* Ba2InSbSe5 (Cmc21), +3% biaxial strain in the (001) plane: SCAN calculated bandgap 0.82 eV; vs measured: unstrained Ba2InSbSe5 (Cmc21): band gap 1.92 eV (powder)
* ordered Sc0.5In0.5N (P4/mmm, #123): DFT-PBE arithmetic mean of the Voigt and Reuss shear moduli 109.2 GPa, E_VRH 269.6 GPa, second-order elastic constant C11 341.4 GPa, second-order elastic constant C12 61.91 GPa, second-order elastic constant C13 113.8 GPa